BaAg2S2 (I4_1/amd) / DFT (r2SCAN) (remark: without LO-TO splitting) / maximum zone-center phonon frequency (no LO-TO splitting): 332 1/cm
ZrTiN2 (Pmmn) / DFT (r2SCAN) (remark: without LO-TO splitting) / maximum zone-center phonon frequency (no LO-TO splitting): 553 1/cm
Ba2Cd6BiSb (Amm2) / DFT (PBEsol) (remark: without LO-TO splitting) / maximum zone-center phonon frequency (no LO-TO splitting): 161 1/cm
In3AlSb3As (Cm) / DFT (PBEsol) (remark: without LO-TO splitting) / maximum zone-center phonon frequency (no LO-TO splitting): 318 1/cm
PbTe2 (I4/mcm), +6.75% shear strain between [110] and [001] / hybrid DFT (HSE06) (remark: without LO-TO splitting) / maximum zone-center phonon frequency (no LO-TO splitting): 187 1/cm
perovskite KTaO3, +1.5% uniaxial strain along [110] / DFT (PBEsol) (remark: without LO-TO splitting) / maximum zone-center phonon frequency (no LO-TO splitting): 533 1/cm [expt.: unstrained KTaO3 (Pm-3m): highest zone-centre phonon 546 cm⁻¹ (single crystal, 300 K, hyper-Raman scattering)]
Cu2Sb-type MnAlGe (P4/nmm), at 15 GPa / DFT (PBEsol) (remark: without LO-TO splitting) / maximum zone-center phonon frequency (no LO-TO splitting): 389 1/cm
Rb2YScSe4 (P2/m), +2.4% uniaxial strain along [001], other dimensions held / DFT (PBEsol) (remark: without LO-TO splitting) / maximum zone-center phonon frequency (no LO-TO splitting): 241 1/cm